Simulation summary

We ran r²SCAN on BO4Ta (I41/amd) (temperature: 300) and found that its highest principal lattice thermal conductivity (LTC) at 300 K from an r2SCAN phonon BTE calculation is 51.86 W m⁻¹ K⁻¹, its direction-averaged phonon thermal conductivity of the isotopically pure crystal at 300 K from the Boltzmann transport equation with r2SCAN is 46.17 W m⁻¹ K⁻¹, its four-phonon scattering fraction for heat-carrying modes at 300 K from the Boltzmann transport equation with r2SCAN is 2.5 %, its MFP below which phonons contribute 50% of κ_lat at 300 K (r²SCAN, BTE) is 185.5 nm, its r2SCAN phonon thermal conductivity in the a direction at 300 K from Boltzmann transport theory is 43.09 W m⁻¹ K⁻¹ and its lattice thermal cond. κ_latt ∥ b (T = 300 K, r2SCAN, Boltzmann eq.) is 43.09 W m⁻¹ K⁻¹.
When GdO6SbSi (P312) (temperature: 300) is calculated with r²SCAN (remark: without scattering by spins), the highest principal lattice thermal conductivity (LTC) at 300 K from an r2SCAN phonon BTE calculation is 11.47 W m⁻¹ K⁻¹, the direction-averaged phonon thermal conductivity of the isotopically pure crystal at 300 K from the Boltzmann transport equation with r2SCAN is 10.86 W m⁻¹ K⁻¹, the r2SCAN phonon thermal conductivity in the a direction at 300 K from Boltzmann transport theory is 11.47 W m⁻¹ K⁻¹, the lattice thermal cond. κ_latt ∥ b (T = 300 K, r2SCAN, Boltzmann eq.) is 11.47 W m⁻¹ K⁻¹ and the c-axis κ_lat at 300 K from first-principles Boltzmann transport (r²SCAN) is 9.23 W m⁻¹ K⁻¹.
We ran r²SCAN+rVV10 on TlCuSe4 (P212121) (temperature: 300) and found that its highest principal lattice thermal conductivity (LTC) at 300 K from an r2SCAN phonon BTE calculation is 0.28 W m⁻¹ K⁻¹, its direction-averaged phonon thermal conductivity of the isotopically pure crystal at 300 K from the Boltzmann transport equation with r2SCAN is 0.27 W m⁻¹ K⁻¹, its four-phonon scattering fraction for heat-carrying modes at 300 K from the Boltzmann transport equation with r2SCAN is 22.3 %, its MFP below which phonons contribute 50% of κ_lat at 300 K (r²SCAN, BTE) is 7.8 nm, its r2SCAN phonon thermal conductivity in the a direction at 300 K from Boltzmann transport theory is 0.28 W m⁻¹ K⁻¹ and its lattice thermal cond. κ_latt ∥ b (T = 300 K, r2SCAN, Boltzmann eq.) is 0.28 W m⁻¹ K⁻¹.
We ran r²SCAN on Be2O3Zn (Imm2) (temperature: 300) and found that its highest principal lattice thermal conductivity (LTC) at 300 K from an r2SCAN phonon BTE calculation is 55.72 W m⁻¹ K⁻¹, its direction-averaged phonon thermal conductivity of the isotopically pure crystal at 300 K from the Boltzmann transport equation with r2SCAN is 45.98 W m⁻¹ K⁻¹, its four-phonon scattering fraction for heat-carrying modes at 300 K from the Boltzmann transport equation with r2SCAN is 3.6 %, its MFP below which phonons contribute 50% of κ_lat at 300 K (r²SCAN, BTE) is 152.7 nm, its r2SCAN phonon thermal conductivity in the a direction at 300 K from Boltzmann transport theory is 55.72 W m⁻¹ K⁻¹ and its lattice thermal cond. κ_latt ∥ b (T = 300 K, r2SCAN, Boltzmann eq.) is 36.96 W m⁻¹ K⁻¹.
When AuGa2LiTe4 (I-4) is calculated with r²SCAN+rVV10, the highest principal lattice thermal conductivity (LTC) at 300 K from an r2SCAN phonon BTE calculation is 0.72 W m⁻¹ K⁻¹.
We ran r²SCAN+rVV10 on BeSe2Zn (I-42d) (temperature: 300) and found that its highest principal lattice thermal conductivity (LTC) at 300 K from an r2SCAN phonon BTE calculation is 18.71 W m⁻¹ K⁻¹, its direction-averaged phonon thermal conductivity of the isotopically pure crystal at 300 K from the Boltzmann transport equation with r2SCAN is 19.92 W m⁻¹ K⁻¹, its four-phonon scattering fraction for heat-carrying modes at 300 K from the Boltzmann transport equation with r2SCAN is 9.0 %, its MFP below which phonons contribute 50% of κ_lat at 300 K (r²SCAN, BTE) is 178.3 nm, its r2SCAN phonon thermal conductivity in the a direction at 300 K from Boltzmann transport theory is 18.71 W m⁻¹ K⁻¹ and its lattice thermal cond. κ_latt ∥ b (T = 300 K, r2SCAN, Boltzmann eq.) is 18.71 W m⁻¹ K⁻¹.
When AgCsIn2Te4 (C2/c) is calculated with r²SCAN, the highest principal lattice thermal conductivity (LTC) at 300 K from an r2SCAN phonon BTE calculation is 0.41 W m⁻¹ K⁻¹.
We ran r²SCAN on LuO4Sm (Cm) (temperature: 300) and found that its highest principal lattice thermal conductivity (LTC) at 300 K from an r2SCAN phonon BTE calculation is 14.88 W m⁻¹ K⁻¹, its direction-averaged phonon thermal conductivity of the isotopically pure crystal at 300 K from the Boltzmann transport equation with r2SCAN is 13.62 W m⁻¹ K⁻¹, its four-phonon scattering fraction for heat-carrying modes at 300 K from the Boltzmann transport equation with r2SCAN is 4.1 %, its MFP below which phonons contribute 50% of κ_lat at 300 K (r²SCAN, BTE) is 44.8 nm, its r2SCAN phonon thermal conductivity in the a direction at 300 K from Boltzmann transport theory is 14.64 W m⁻¹ K⁻¹ and its lattice thermal cond. κ_latt ∥ b (T = 300 K, r2SCAN, Boltzmann eq.) is 13.71 W m⁻¹ K⁻¹.
When AgBaP (P63/mmc) (temperature: 300) is calculated with r²SCAN+rVV10, the highest principal lattice thermal conductivity (LTC) at 300 K from an r2SCAN phonon BTE calculation is 4.39 W m⁻¹ K⁻¹, the direction-averaged phonon thermal conductivity of the isotopically pure crystal at 300 K from the Boltzmann transport equation with r2SCAN is 4.38 W m⁻¹ K⁻¹, the four-phonon scattering fraction for heat-carrying modes at 300 K from the Boltzmann transport equation with r2SCAN is 12.6 %, the MFP below which phonons contribute 50% of κ_lat at 300 K (r²SCAN, BTE) is 22.3 nm, the r2SCAN phonon thermal conductivity in the a direction at 300 K from Boltzmann transport theory is 4.30 W m⁻¹ K⁻¹ and the lattice thermal cond. κ_latt ∥ b (T = 300 K, r2SCAN, Boltzmann eq.) is 4.30 W m⁻¹ K⁻¹.
We ran r²SCAN+rVV10 on GeSbTe3 (P-31m) and found that its highest principal lattice thermal conductivity (LTC) at 300 K from an r2SCAN phonon BTE calculation is 2.17 W m⁻¹ K⁻¹.
When MgZn3O4 (P3m1) (temperature: 300, grain: 20) is calculated with r²SCAN, the highest principal lattice thermal conductivity (LTC) at 300 K from an r2SCAN phonon BTE calculation is 38.25 W m⁻¹ K⁻¹, the direction-averaged phonon thermal conductivity of the isotopically pure crystal at 300 K from the Boltzmann transport equation with r2SCAN is 36.90 W m⁻¹ K⁻¹, the four-phonon scattering fraction for heat-carrying modes at 300 K from the Boltzmann transport equation with r2SCAN is 8.5 %, the MFP below which phonons contribute 50% of κ_lat at 300 K (r²SCAN, BTE) is 92.0 nm, the r2SCAN phonon thermal conductivity in the a direction at 300 K from Boltzmann transport theory is 38.25 W m⁻¹ K⁻¹ and the lattice thermal cond. κ_latt ∥ b (T = 300 K, r2SCAN, Boltzmann eq.) is 38.25 W m⁻¹ K⁻¹.
When GeSb2Te (R3m) (temperature: 300) is calculated with r²SCAN+rVV10, the highest principal lattice thermal conductivity (LTC) at 300 K from an r2SCAN phonon BTE calculation is 4.53 W m⁻¹ K⁻¹, the direction-averaged phonon thermal conductivity of the isotopically pure crystal at 300 K from the Boltzmann transport equation with r2SCAN is 3.41 W m⁻¹ K⁻¹, the four-phonon scattering fraction for heat-carrying modes at 300 K from the Boltzmann transport equation with r2SCAN is 16.2 %, the MFP below which phonons contribute 50% of κ_lat at 300 K (r²SCAN, BTE) is 23.7 nm, the r2SCAN phonon thermal conductivity in the a direction at 300 K from Boltzmann transport theory is 4.53 W m⁻¹ K⁻¹ and the lattice thermal cond. κ_latt ∥ b (T = 300 K, r2SCAN, Boltzmann eq.) is 4.53 W m⁻¹ K⁻¹.
We ran r²SCAN on Ag6Cd3Sb4Se9S3 (R3) and found that its highest principal lattice thermal conductivity (LTC) at 300 K from an r2SCAN phonon BTE calculation is 0.40 W m⁻¹ K⁻¹.
When O8Pt3Sn (P2/m) (temperature: 300) is calculated with r²SCAN, the highest principal lattice thermal conductivity (LTC) at 300 K from an r2SCAN phonon BTE calculation is 54.94 W m⁻¹ K⁻¹, the direction-averaged phonon thermal conductivity of the isotopically pure crystal at 300 K from the Boltzmann transport equation with r2SCAN is 43.74 W m⁻¹ K⁻¹, the four-phonon scattering fraction for heat-carrying modes at 300 K from the Boltzmann transport equation with r2SCAN is 5.0 %, the MFP below which phonons contribute 50% of κ_lat at 300 K (r²SCAN, BTE) is 97.3 nm, the r2SCAN phonon thermal conductivity in the a direction at 300 K from Boltzmann transport theory is 36.98 W m⁻¹ K⁻¹ and the lattice thermal cond. κ_latt ∥ b (T = 300 K, r2SCAN, Boltzmann eq.) is 54.94 W m⁻¹ K⁻¹.
When CuHg2GaSe4 (I-42m) (temperature: 300) is calculated with r²SCAN (remark: without scattering by electrons), the highest principal lattice thermal conductivity (LTC) at 300 K from an r2SCAN phonon BTE calculation is 1.28 W m⁻¹ K⁻¹, the direction-averaged phonon thermal conductivity of the isotopically pure crystal at 300 K from the Boltzmann transport equation with r2SCAN is 1.10 W m⁻¹ K⁻¹, the r2SCAN phonon thermal conductivity in the a direction at 300 K from Boltzmann transport theory is 1.28 W m⁻¹ K⁻¹, the lattice thermal cond. κ_latt ∥ b (T = 300 K, r2SCAN, Boltzmann eq.) is 1.28 W m⁻¹ K⁻¹ and the c-axis κ_lat at 300 K from first-principles Boltzmann transport (r²SCAN) is 0.72 W m⁻¹ K⁻¹.
When LiGe3As3 (C2/m) (temperature: 300) is calculated with r²SCAN+rVV10, the highest principal lattice thermal conductivity (LTC) at 300 K from an r2SCAN phonon BTE calculation is 14.19 W m⁻¹ K⁻¹, the direction-averaged phonon thermal conductivity of the isotopically pure crystal at 300 K from the Boltzmann transport equation with r2SCAN is 6.92 W m⁻¹ K⁻¹, the four-phonon scattering fraction for heat-carrying modes at 300 K from the Boltzmann transport equation with r2SCAN is 16.2 %, the MFP below which phonons contribute 50% of κ_lat at 300 K (r²SCAN, BTE) is 66.7 nm, the r2SCAN phonon thermal conductivity in the a direction at 300 K from Boltzmann transport theory is 2.61 W m⁻¹ K⁻¹ and the lattice thermal cond. κ_latt ∥ b (T = 300 K, r2SCAN, Boltzmann eq.) is 14.19 W m⁻¹ K⁻¹.
When Al2Ge4O11 (P-1) (temperature: 300) is calculated with r²SCAN+D4, the highest principal lattice thermal conductivity (LTC) at 300 K from an r2SCAN phonon BTE calculation is 12.51 W m⁻¹ K⁻¹, the direction-averaged phonon thermal conductivity of the isotopically pure crystal at 300 K from the Boltzmann transport equation with r2SCAN is 7.59 W m⁻¹ K⁻¹, the four-phonon scattering fraction for heat-carrying modes at 300 K from the Boltzmann transport equation with r2SCAN is 14.7 %, the MFP below which phonons contribute 50% of κ_lat at 300 K (r²SCAN, BTE) is 23.7 nm, the r2SCAN phonon thermal conductivity in the a direction at 300 K from Boltzmann transport theory is 8.47 W m⁻¹ K⁻¹ and the lattice thermal cond. κ_latt ∥ b (T = 300 K, r2SCAN, Boltzmann eq.) is 9.14 W m⁻¹ K⁻¹.
We ran r²SCAN on Ag2GeMgTe4 (Pmn21) (temperature: 300) and found that its highest principal lattice thermal conductivity (LTC) at 300 K from an r2SCAN phonon BTE calculation is 1.00 W m⁻¹ K⁻¹, its direction-averaged phonon thermal conductivity of the isotopically pure crystal at 300 K from the Boltzmann transport equation with r2SCAN is 0.89 W m⁻¹ K⁻¹, its four-phonon scattering fraction for heat-carrying modes at 300 K from the Boltzmann transport equation with r2SCAN is 23.5 %, its MFP below which phonons contribute 50% of κ_lat at 300 K (r²SCAN, BTE) is 51.0 nm, its r2SCAN phonon thermal conductivity in the a direction at 300 K from Boltzmann transport theory is 1.00 W m⁻¹ K⁻¹ and its lattice thermal cond. κ_latt ∥ b (T = 300 K, r2SCAN, Boltzmann eq.) is 0.76 W m⁻¹ K⁻¹.
When kesterite-type Cu2Se4SiZn (temperature: 300) is calculated with r²SCAN, the highest principal lattice thermal conductivity (LTC) at 300 K from an r2SCAN phonon BTE calculation is 5.15 W m⁻¹ K⁻¹, the direction-averaged phonon thermal conductivity of the isotopically pure crystal at 300 K from the Boltzmann transport equation with r2SCAN is 5.07 W m⁻¹ K⁻¹, the four-phonon scattering fraction for heat-carrying modes at 300 K from the Boltzmann transport equation with r2SCAN is 14.6 %, the MFP below which phonons contribute 50% of κ_lat at 300 K (r²SCAN, BTE) is 143.8 nm, the r2SCAN phonon thermal conductivity in the a direction at 300 K from Boltzmann transport theory is 4.97 W m⁻¹ K⁻¹ and the lattice thermal cond. κ_latt ∥ b (T = 300 K, r2SCAN, Boltzmann eq.) is 4.97 W m⁻¹ K⁻¹.
When Be2GeO4 (I-4) is calculated with r²SCAN, the highest principal lattice thermal conductivity (LTC) at 300 K from an r2SCAN phonon BTE calculation is 59.03 W m⁻¹ K⁻¹ and the r2SCAN-calculated κ_ph/CLTE at T = 300 K is 14.30 MW/m.
When AlGaIn2SiTe4 (P-3m1) is calculated with r²SCAN+rVV10, the highest principal lattice thermal conductivity (LTC) at 300 K from an r2SCAN phonon BTE calculation is 10.02 W m⁻¹ K⁻¹.
When Hg3Mg3Rb4Te8 (I222) (temperature: 300) is calculated with r²SCAN+rVV10, the highest principal lattice thermal conductivity (LTC) at 300 K from an r2SCAN phonon BTE calculation is 0.34 W m⁻¹ K⁻¹, the direction-averaged phonon thermal conductivity of the isotopically pure crystal at 300 K from the Boltzmann transport equation with r2SCAN is 0.29 W m⁻¹ K⁻¹, the four-phonon scattering fraction for heat-carrying modes at 300 K from the Boltzmann transport equation with r2SCAN is 16.7 %, the MFP below which phonons contribute 50% of κ_lat at 300 K (r²SCAN, BTE) is 14.8 nm, the r2SCAN phonon thermal conductivity in the a direction at 300 K from Boltzmann transport theory is 0.28 W m⁻¹ K⁻¹ and the lattice thermal cond. κ_latt ∥ b (T = 300 K, r2SCAN, Boltzmann eq.) is 0.34 W m⁻¹ K⁻¹.
When GeMoSi (P3212) (temperature: 300) is calculated with r²SCAN, the highest principal lattice thermal conductivity (LTC) at 300 K from an r2SCAN phonon BTE calculation is 12.02 W m⁻¹ K⁻¹, the direction-averaged phonon thermal conductivity of the isotopically pure crystal at 300 K from the Boltzmann transport equation with r2SCAN is 10.31 W m⁻¹ K⁻¹, the four-phonon scattering fraction for heat-carrying modes at 300 K from the Boltzmann transport equation with r2SCAN is 2.8 %, the MFP below which phonons contribute 50% of κ_lat at 300 K (r²SCAN, BTE) is 47.9 nm, the r2SCAN phonon thermal conductivity in the a direction at 300 K from Boltzmann transport theory is 8.55 W m⁻¹ K⁻¹ and the lattice thermal cond. κ_latt ∥ b (T = 300 K, r2SCAN, Boltzmann eq.) is 8.55 W m⁻¹ K⁻¹.
We ran r²SCAN on AuNa2P (Cmcm) (temperature: 300) and found that its highest principal lattice thermal conductivity (LTC) at 300 K from an r2SCAN phonon BTE calculation is 1.44 W m⁻¹ K⁻¹, its direction-averaged phonon thermal conductivity of the isotopically pure crystal at 300 K from the Boltzmann transport equation with r2SCAN is 1.34 W m⁻¹ K⁻¹, its four-phonon scattering fraction for heat-carrying modes at 300 K from the Boltzmann transport equation with r2SCAN is 19.6 %, its MFP below which phonons contribute 50% of κ_lat at 300 K (r²SCAN, BTE) is 5.1 nm, its r2SCAN phonon thermal conductivity in the a direction at 300 K from Boltzmann transport theory is 1.38 W m⁻¹ K⁻¹ and its lattice thermal cond. κ_latt ∥ b (T = 300 K, r2SCAN, Boltzmann eq.) is 1.19 W m⁻¹ K⁻¹.
When P3Rb5Sn (Pnma) (temperature: 300) is calculated with r²SCAN, the highest principal lattice thermal conductivity (LTC) at 300 K from an r2SCAN phonon BTE calculation is 0.42 W m⁻¹ K⁻¹, the direction-averaged phonon thermal conductivity of the isotopically pure crystal at 300 K from the Boltzmann transport equation with r2SCAN is 0.37 W m⁻¹ K⁻¹, the four-phonon scattering fraction for heat-carrying modes at 300 K from the Boltzmann transport equation with r2SCAN is 17.0 %, the MFP below which phonons contribute 50% of κ_lat at 300 K (r²SCAN, BTE) is 6.5 nm, the r2SCAN phonon thermal conductivity in the a direction at 300 K from Boltzmann transport theory is 0.31 W m⁻¹ K⁻¹ and the lattice thermal cond. κ_latt ∥ b (T = 300 K, r2SCAN, Boltzmann eq.) is 0.42 W m⁻¹ K⁻¹.
We ran r²SCAN on Zn3InAsSe3 (Pmm2) (temperature: 300) and found that its highest principal lattice thermal conductivity (LTC) at 300 K from an r2SCAN phonon BTE calculation is 11.23 W m⁻¹ K⁻¹, its direction-averaged phonon thermal conductivity of the isotopically pure crystal at 300 K from the Boltzmann transport equation with r2SCAN is 10.92 W m⁻¹ K⁻¹, its four-phonon scattering fraction for heat-carrying modes at 300 K from the Boltzmann transport equation with r2SCAN is 13.7 %, its MFP below which phonons contribute 50% of κ_lat at 300 K (r²SCAN, BTE) is 137.9 nm, its r2SCAN phonon thermal conductivity in the a direction at 300 K from Boltzmann transport theory is 11.00 W m⁻¹ K⁻¹ and its lattice thermal cond. κ_latt ∥ b (T = 300 K, r2SCAN, Boltzmann eq.) is 11.23 W m⁻¹ K⁻¹.
We ran r²SCAN on Al2SeO6 (P42/mnm) (temperature: 300, grain: 20) and found that its highest principal lattice thermal conductivity (LTC) at 300 K from an r2SCAN phonon BTE calculation is 42.11 W m⁻¹ K⁻¹, its direction-averaged phonon thermal conductivity of the isotopically pure crystal at 300 K from the Boltzmann transport equation with r2SCAN is 38.94 W m⁻¹ K⁻¹, its four-phonon scattering fraction for heat-carrying modes at 300 K from the Boltzmann transport equation with r2SCAN is 2.2 %, its MFP below which phonons contribute 50% of κ_lat at 300 K (r²SCAN, BTE) is 73.5 nm, its r2SCAN phonon thermal conductivity in the a direction at 300 K from Boltzmann transport theory is 35.69 W m⁻¹ K⁻¹ and its lattice thermal cond. κ_latt ∥ b (T = 300 K, r2SCAN, Boltzmann eq.) is 35.69 W m⁻¹ K⁻¹.
When GeSi8C9 (I-4m2) (temperature: 300) is calculated with r²SCAN, the highest principal lattice thermal conductivity (LTC) at 300 K from an r2SCAN phonon BTE calculation is 217.73 W m⁻¹ K⁻¹, the direction-averaged phonon thermal conductivity of the isotopically pure crystal at 300 K from the Boltzmann transport equation with r2SCAN is 233.49 W m⁻¹ K⁻¹, the four-phonon scattering fraction for heat-carrying modes at 300 K from the Boltzmann transport equation with r2SCAN is 1.0 %, the MFP below which phonons contribute 50% of κ_lat at 300 K (r²SCAN, BTE) is 728.3 nm, the r2SCAN phonon thermal conductivity in the a direction at 300 K from Boltzmann transport theory is 186.00 W m⁻¹ K⁻¹ and the lattice thermal cond. κ_latt ∥ b (T = 300 K, r2SCAN, Boltzmann eq.) is 186.00 W m⁻¹ K⁻¹.
We ran r²SCAN on B8ReTaY2 (Pmc21) (temperature: 300) and found that its highest principal lattice thermal conductivity (LTC) at 300 K from an r2SCAN phonon BTE calculation is 48.74 W m⁻¹ K⁻¹, its direction-averaged phonon thermal conductivity of the isotopically pure crystal at 300 K from the Boltzmann transport equation with r2SCAN is 38.89 W m⁻¹ K⁻¹, its four-phonon scattering fraction for heat-carrying modes at 300 K from the Boltzmann transport equation with r2SCAN is 1.4 %, its MFP below which phonons contribute 50% of κ_lat at 300 K (r²SCAN, BTE) is 238.9 nm, its r2SCAN phonon thermal conductivity in the a direction at 300 K from Boltzmann transport theory is 48.74 W m⁻¹ K⁻¹ and its lattice thermal cond. κ_latt ∥ b (T = 300 K, r2SCAN, Boltzmann eq.) is 32.43 W m⁻¹ K⁻¹.
We ran r²SCAN+rVV10 on LiAlO2 (Pnma) (temperature: 300, grain: 20) and found that its highest principal lattice thermal conductivity (LTC) at 300 K from an r2SCAN phonon BTE calculation is 24.47 W m⁻¹ K⁻¹, its direction-averaged phonon thermal conductivity of the isotopically pure crystal at 300 K from the Boltzmann transport equation with r2SCAN is 18.49 W m⁻¹ K⁻¹, its four-phonon scattering fraction for heat-carrying modes at 300 K from the Boltzmann transport equation with r2SCAN is 8.7 %, its MFP below which phonons contribute 50% of κ_lat at 300 K (r²SCAN, BTE) is 19.8 nm, its r2SCAN phonon thermal conductivity in the a direction at 300 K from Boltzmann transport theory is 15.43 W m⁻¹ K⁻¹ and its lattice thermal cond. κ_latt ∥ b (T = 300 K, r2SCAN, Boltzmann eq.) is 24.47 W m⁻¹ K⁻¹. Measurements on LiAlO2 (P41212) find a thermal conductivity of 13.5 W/(m K) (300 K, experimental value quoted from Ortiz et al.).
We ran r²SCAN on B4Cs5O12Sc2Tl (P1) (temperature: 300) and found that its highest principal lattice thermal conductivity (LTC) at 300 K from an r2SCAN phonon BTE calculation is 0.59 W m⁻¹ K⁻¹, its direction-averaged phonon thermal conductivity of the isotopically pure crystal at 300 K from the Boltzmann transport equation with r2SCAN is 0.52 W m⁻¹ K⁻¹, its four-phonon scattering fraction for heat-carrying modes at 300 K from the Boltzmann transport equation with r2SCAN is 20.5 %, its MFP below which phonons contribute 50% of κ_lat at 300 K (r²SCAN, BTE) is 9.8 nm, its r2SCAN phonon thermal conductivity in the a direction at 300 K from Boltzmann transport theory is 0.56 W m⁻¹ K⁻¹ and its lattice thermal cond. κ_latt ∥ b (T = 300 K, r2SCAN, Boltzmann eq.) is 0.58 W m⁻¹ K⁻¹.
When IrBO3 (P6322) is calculated with r²SCAN, the highest principal lattice thermal conductivity (LTC) at 300 K from an r2SCAN phonon BTE calculation is 54.39 W m⁻¹ K⁻¹.